First-principles data

Q: What does rSCAN give for ordered Ba0.5Ca0.5Ga4 (Cmmm)?
A: The calculated E_g is 0.00 eV.

Task: estimate the PBE result for a slab model of the (111) surface of Ag3 Au1 (≈7 Å thick, Ag → Mg substitution at the outermost Ag sites).
Answer: calculated E_g 0.00 eV

Q: What does PBEsol give for the (010) surface of Ga3AlP2As2 (Cm) (7.9 Å film)?
A: The calculated E_g is 1.05 eV.

Task: estimate the revPBE result for ordered Sr0.5Ca0.5Cd (Fm-3m).
Answer: calculated E_g 0.00 eV

Task: estimate the HSEsol result for a (100)-oriented surface of In2 N5 Sc2 Y1 (C2/m) (slab thickness = 9.4 Å).
Answer: calculated E_g 0.00 eV

Q: What does AM05 give for Ga4AlP2As3 (R3m)?
A: The calculated E_g is 1.02 eV.

Q: What does PBE give for an ultrathin sheet of Pt1 S1 Se3 Sn1?
A: The calculated E_g is 0.82 eV.

Measurements on BN (R3m) find an optical gap of 6.15 eV (film, 1 layer, 4 K, deep-UV reflectance contrast).
Task: estimate the non-SCC DFTB+LJ (tight binding) result for an ultrathin sheet of rhombohedral BN (4-layer-thick film).
Answer: calculated E_g 3.94 eV

Q: What does LDA give for an ultrathin sheet of Bi1 Sb3 Se3 Te3 (Cm) (2-layer-thick film)?
A: The calculated E_g is 0.34 eV.

Q: What does HSE06@PBE give for a (010)-oriented surface of Ge3 S1 Se1 Te1 (Cm) (slab thickness = 10.0 Å)?
A: The calculated E_g is 1.10 eV.

Q: What does PBE give for a (010)-oriented surface of ordered Ga0.6Al0.4P (Cm) (slab thickness = 5.7 Å)?
A: The calculated E_g is 0.41 eV.

Task: estimate the r2SCAN result for the (100) surface of TaMoN (P4/nmm) (7.7 Å film).
Answer: calculated E_g 0.00 eV

Q: What does PBE give for the (11-20) surface of NiCuAl3 (P3m1) (8.2 Å film)?
A: The calculated E_g is 0.00 eV.

Task: estimate the revPBE result for a slab model of the (111) surface of Au (ca. 7 Å thick).
Answer: calculated E_g 0.00 eV

Task: estimate the PBE+D3(BJ) result for a sheet of InSbTe3 (C2/m) (1 layer).
Answer: calculated E_g 0.00 eV

Task: estimate the r2SCAN+rVV10 result for an ultrathin sheet of In1 Sb1 Se2 Te1.
Answer: calculated E_g 0.82 eV

Task: estimate the LDA result for Fe3 Mn1 (R-3m).
Answer: calculated E_g 0.00 eV

Task: estimate the PBEsol result for a (110)-oriented surface of Pb1 Pd1 Ru1 Zn1 (P4mm) (slab thickness = 6.8 Å).
Answer: calculated E_g 0.00 eV

When bulk TaNO (P21/c) is measured, the band gap is 2.4 eV (powder, metal-loaded photocatalyst).
Q: What does HSE06@PBE give for a (001)-oriented surface of baddeleyite-type TaNO (slab thickness = 7.6 Å)?
A: The calculated E_g is 3.15 eV.

Task: estimate the r2SCAN result for a slab model of the (001) surface of As1 Y1 (ca. 12 Å thick).
Answer: calculated E_g 0.00 eV

Task: estimate the HSE06@PBE result for a slab model of the (100) surface of Hf1 O2 (ca. 10 Å thick).
Answer: calculated E_g 5.98 eV

Measurements on bulk Ag1 I1 O4 (I41/a) find a band gap of 1.69 eV (direct).
Task: estimate the HSE06@PBE result for a (110)-oriented surface of Ag1 I1 O4 (I-42m) (slab thickness = 11.1 Å).
Answer: calculated E_g 2.17 eV

Q: What does PBE give for a slab model of the (100) surface of As1 Nb1 Si1 (ca. 10 Å thick)?
A: The calculated E_g is 0.00 eV.

Q: What does HSE06@PBE give for ordered Zn0.5Cd0.5SnO3 (R3)?
A: The calculated E_g is 2.91 eV.